M08-HX run on Sr2LiO2Br in R-3m, rhombohedral finished: theoretical smallest direct gap = 6.593 eV
hybrid DFT (HSE06) run on TlF in P4/nmm, at 0.5 GPa finished: theoretical band gap = 3.53 eV
r2SCAN+D3(BJ) run on MgBeZn2O4 in I-42m, tetragonal (remark: doubtful: it includes the strain energy of another functional's geometry) finished: formation energy = -2.23 eV/atom
hybrid DFT (HSE06) run on La2NiZn in Amm2, at 6 GPa finished: lowest optical phonon at the zone centre (negative if imaginary) = 56.13 cm⁻¹
HSE12 run on Fe2Co in P-3m1, trigonal finished: density of states within about 0.2 eV of the Fermi level = 0.139 states/eV per atom, spin polarisation near the Fermi level = 62.12 %, largest spin moment on one atom = 3.438 μB
hybrid DFT (HSE06) run on C15 ZrCo2 in Fd-3m, cubic, -0.8% uniaxial strain along [001] finished: theoretical band gap = 0.00 eV
DFT (r2SCAN) run on Fe8In in I4/mmm, tetragonal (remark: without LO-TO splitting) finished: highest zone-center phonon = 309 cm-1
PET-OMAD-S (machine-learned potential) run on MgCdZn2S4 in Amm2, orthorhombic finished: shear modulus (Hill average) = 17.26 GPa, Young's modulus (Hill average) = 47.31 GPa, Poisson's ratio (Hill average) = 0.371, longitudinal speed of sound in a polycrystal = 4.790 km/s, transverse speed of sound in a polycrystal = 2.171 km/s, elastic Debye temperature = 258.4 K
optB88-vdW run on Rb2InSbTe4 in P2/m, monoclinic (remark: doubtful: the gap is so narrow that the bands may be inverted) finished: hole mass (harmonic mean over directions) = 0.950 m_e
DFT (LDA) run on LaLuNb2O8 in Cm finished: volume = 13.0 Å³/atom
HSE06+BSE run on SrH2PbO2BrCl in Cm finished: binding energy of the lowest direct exciton = 0.554 eV, energy of the lowest bright exciton = 3.887 eV, refractive index at 589 nm with excitons = 2.147
WC run on Y3Ir2Au in P4/mmm, tetragonal finished: density of states within about 0.2 eV of the Fermi level = 0.564 states/eV per atom
DFT (PBEsol) run on Sb2Te3 in I4_1md, tetragonal, on the lattice of In2Te3 (remark: without LO-TO splitting) finished: highest zone-center phonon = 145 cm-1 [observed: unstrained Sb2Te3 (rhombohedral, R-3m): highest zone-centre phonon 165 cm⁻¹ (Raman spectroscopy)]
DFT (r2SCAN) run on SrZnO2 in R-3m, rhombohedral, at 3 GPa (remark: without LO-TO splitting) finished: highest zone-center phonon = 790 cm-1
DFT (PBEsol) run on ZnHg3Te4 in P-43m, cubic finished: lowest optical phonon at the zone centre (negative if imaginary) = 19.24 cm⁻¹
MN15 run on Cu4Zr2Se3S3 in Cm, monoclinic, -1.5% biaxial strain in the (001) plane finished: theoretical smallest direct gap = 2.879 eV
hybrid DFT (HSE06) run on ScIrGa in P-6m2 finished: volume = 16.7 Å³/atom
DFT (r2SCAN) run on YAu5 in P6/mmm, hexagonal, on the lattice of YZn5 finished: density of states within about 0.2 eV of the Fermi level = 0.551 states/eV per atom, Drude plasma energy (mean over directions) = 6.234 eV, Drude plasma energy (in the basal plane) = 5.403 eV, Drude plasma energy (along c) = 7.629 eV, resistivity times mean free path, ρλ (mean over directions) = 9.228 10⁻¹⁶ Ω m², resistivity times mean free path, ρλ (in the basal plane) = 9.821 10⁻¹⁶ Ω m²
DFT (LDA) run on CoAuCu in P3m1, +2% biaxial strain in the (11-20) plane finished: magnetic moment = 0.55 μB/atom
hybrid DFT (HSE06) run on Pb2GeTe2F2 in P-4m2, tetragonal, on the lattice of Ba2GeTe2F2 (remark: without LO-TO splitting) finished: highest zone-center phonon = 200 cm-1
PET-OMat-S (machine-learned potential) run on epsilon-FeSi-type NiSi, +1.2% uniaxial strain along [111] finished: lowest optical phonon at the zone centre (negative if imaginary) = 114.9 cm⁻¹
r2SCAN+SOC run on Cd2Si2PSb3 in C2 finished: volume = 27.8 Å³/atom
hybrid DFT (HSE06) run on InAl4AsSb4 in R3m, rhombohedral, +1.5% uniaxial strain along [11-20] finished: theoretical smallest direct gap = 0.461 eV
hybrid DFT (HSE06) run on Mo2Ni in I4/mcm, on the lattice of Ta2Ni finished: lowest optical phonon at the zone centre (negative if imaginary) = 97.71 cm⁻¹
DFT (LDA) run on BaMgAu2Al2 in P-3m1 finished: theoretical band gap = 0.00 eV
DFT (r2SCAN) run on K3RbGe2As4 in Cm, monoclinic finished: electron effective mass = 1.10 m_e
hybrid DFT (HSE06) run on ZnCd2HgS4 in P-42m, tetragonal finished: theoretical band gap = 1.78 eV
MACE-MPA-0 (machine-learned potential) run on ScAgSi in P-6m2, hexagonal finished: elastic constant C44 = 43.16 GPa, Poisson's ratio (Hill average) = 0.281, longitudinal speed of sound in a polycrystal = 5.187 km/s, transverse speed of sound in a polycrystal = 2.863 km/s, elastic Debye temperature = 363.1 K
PET-MAD-S 1.6 (machine-learned potential) run on SrRh2Sb2 in P3_221, trigonal finished: formation energy = -0.67 eV/atom
DFT (PBEsol) run on YVN2 in R-3m, rhombohedral, on the lattice of YTaN2 finished: theoretical band gap = 0.00 eV
MACE-MPA-0 (machine-learned potential) run on TiMoGe2Si2 in C2, monoclinic finished: shear modulus (Hill average) = 107.2 GPa, Young's modulus (Hill average) = 262.4 GPa, Poisson's ratio (Hill average) = 0.223, longitudinal speed of sound in a polycrystal = 6.807 km/s, transverse speed of sound in a polycrystal = 4.064 km/s, elastic Debye temperature = 546.5 K
MACE-MPA-0 (machine-learned potential) run on Na2OsZnC6N6 in Fm-3m, cubic finished: formation energy = -0.07 eV/atom